compound, space group, system, theory, remark, electron effective mass [m_e], experiment
phosphorus(III) oxide, "Fd-3m, #227", -, r²SCAN+D3(BJ), -, 2.72, -
dilithium sulfide, "Fm-3m, #225", at the lattice parameters of Li2Se, PBE+D3, -, 0.42, -
CsFeBr4, P4/mmm, -, r2SCAN meta-GGA, doubtful, 2.83, -
β-bismuth(I) iodide, "C2/m, #12", -, DFT-LDA, -, 0.13, "electron mass = 0.15 m_e (2.6e+18 carriers per cm³, in the basal plane, Shubnikov-de Haas cyclotron mass)"
AlB2N2P, "Cm, #8", at the lattice parameters of GaB2N2P, DFT (PBEsol), -, 0.66, -
Sn3SiC4, "P-43m, #215", "biaxially strained by +1.6% in the (001) plane, cell otherwise fixed", LAK, -, 0.26, -
ScGe2SbTe5, P3m1, -, DFT-LDA, -, 0.65, -
cubic cesium hexabromostannate(IV), -, -, DFT (PBE), -, 0.40, -